First-principles data

At the r2SCAN level, MgHfPtZn (F-43m) (+1.5% biaxial strain in the (001) plane, other dimensions held) (remark: without LO-TO splitting) shows a highest-frequency Γ mode without LO–TO splitting of 262 cm⁻¹.
According to HSE06, CoSc2 (I4/mcm, tetragonal) (remark: without LO-TO splitting) has a highest-frequency Γ mode without LO–TO splitting of 257 cm⁻¹.
According to HSEsol, Co2FeSi (Fm-3m) (-1.2% uniaxial strain along [001]) (remark: without LO-TO splitting) has a highest-frequency Γ mode without LO–TO splitting of 342 cm⁻¹.
At the GFN1-xTB (tight binding) level, cubic indium nitride (at 7.5 gigapascals) (remark: without LO-TO splitting) shows a highest-frequency Γ mode without LO–TO splitting of 467 cm⁻¹. Measurements on InN (F-43m) find a highest zone-centre phonon of 457 cm⁻¹ (film, Raman scattering).
At the r2SCAN level, LaAuF6 (Fm-3m) (remark: without LO-TO splitting) shows a highest-frequency Γ mode without LO–TO splitting of 554 cm⁻¹.
At the SevenNet-l3i5 (machine-learned potential) level, Cu3O (P-31m) (at 12 GPa) (remark: doubtful: it relaxed to a cell whose proportions differ from the given one's by over 8%; without LO-TO splitting) shows a highest-frequency Γ mode without LO–TO splitting of 441 cm⁻¹.
At the PBEsol level, SrPbZnO2ICl (Cm, monoclinic) (remark: without LO-TO splitting) shows a highest-frequency Γ mode without LO–TO splitting of 634 cm⁻¹.
At the PBEsol level, W2AlNi (Pmm2, orthorhombic) (remark: without LO-TO splitting) shows a highest-frequency Γ mode without LO–TO splitting of 366 cm⁻¹.
According to MACE-MPA-0 (machine-learned potential), Au2Cu2SnSb (I4mm) (remark: without LO-TO splitting) has a highest-frequency Γ mode without LO–TO splitting of 152 cm⁻¹.
At the r2SCAN level, K2Mg3PbP4 (C222, orthorhombic) (remark: without LO-TO splitting) shows a highest-frequency Γ mode without LO–TO splitting of 350 cm⁻¹.
At the PBEsol+U level, SrSnF6 (R-3m, rhombohedral) (remark: without LO-TO splitting) shows a highest-frequency Γ mode without LO–TO splitting of 578 cm⁻¹.
According to PET-MAD-S 1.6 (machine-learned potential), VWMoSi6 (Fmm2, orthorhombic) (remark: without LO-TO splitting) has a highest-frequency Γ mode without LO–TO splitting of 454 cm⁻¹.